tungsten diboride [Cmmm] was studied in OFR2, where its volume equals 8.8 Å³/atom. When WB2 (P6/mmm) is measured, the volume is 8.03 Å³/atom (diffraction).

Within PET-MAD-S 1.6+D3(BJ) (machine-learned potential), gold(I) cyanide [R3m] (remark: without LO-TO splitting) is found to have a highest-frequency Γ mode without LO–TO splitting of 2058 cm^-1. In experiments on AuCN (P6mm), the highest zone-centre phonon is 2236 cm⁻¹ (powder, infrared spectroscopy).

Within DFT (PBEsol), TiPd3Zn2 [P4/mmm] is found to have a DOS within ~0.2 eV of E_F of 0.531 states/eV per atom, a spin polarization ratio near the Fermi energy of -4.15 %, a Hill shear modulus of 60.90 GPa, a Young's modulus (Voigt–Reuss–Hill average) of 163.0 GPa, an elastic constant C11 of 244.3 GPa and an elastic constant C12 of 102.3 GPa.

Within PBEsol+SOC, Pd2Mn [Immm] (remark: not the ground state) is found to have a net magnetization of 1.49 μB per atom.